DFT results

Experiment gives unstrained VMnAs (P4/nmm) a = 3.722, c = 6.483 Å (diffraction). With PBEsol, we obtain for VMnAs (space group P4/nmm) (+2.25% (100) biaxial strain) a lattice constant c of 6.500 Å.